Calculated properties

formula; symmetry; functional; remark; volume [Å³ per atom]; experiment
Mn3FeCo10; Pm; PBEsol; -; 10.3; -
BaAl2O4; C2; GAM; -; 15.4; BaAl2O4 (P6322): volume = 14.88 Å³/atom (diffraction)
Y6Cu6InGe2; C2/m; PET-OMAD-S (machine-learned potential); -; 19.4; -
Ag2GeTe3; Cm; PET-OMat-S (machine-learned potential); -; 32.3; -
GeTe2; I-42d; LDA; -; 30.8; -
TiCu2; P6/mmm; PET-OMat-S (machine-learned potential); -; 13.2; -
Pd7Pb8; P2/m; PET-MAD-S 1.6 (machine-learned potential); -; 22.2; -
Nb4AgSnC2; P-6m2; r2SCAN; -; 15.5; -
K2LiBP2; C2/m; PBEsol; -; 23.8; -
ordered Hg0.2Zn0.8S0.6Te0.4; Cm; r2SCAN; -; 24.0; -
Cr4Al5; I4/mmm; PET-OMat-S (machine-learned potential); -; 14.1; -
ordered Rb0.8K0.2H; R-3m; HSE06; -; 26.4; -
KV2Br3Cl3; Cm; r2SCAN; -; 28.7; -
TlTaF6; Fm-3m; r2SCAN; -; 26.2; -
VCrRu10; P1; r2SCAN; -; 13.4; -
Cd2Hg4Se5S; P1; SOGGA11; -; 31.6; -
BaFeO6I; P312; r2SCAN+rVV10; not the ground state; 15.0; -
CuAsSe2; Pnma; MACE-MPA-0+D3(BJ) (machine-learned potential); -; 21.6; -
BiLaO3; R3c; MACE-MPA-0 (machine-learned potential); -; 17.8; -
IrRu4Ni3; P2/m; r2SCAN; -; 12.7; -
ordered Mg0.2Zn0.8S0.8Se0.2; Imm2; r2SCAN; -; 20.8; -
Ta4W3; Cm; PBEsol; -; 16.7; -
Nb8Ru; I4/mmm; r2SCAN; -; 17.4; -
BaAl2Ti2O8; P-3; HSE06; -; 16.4; -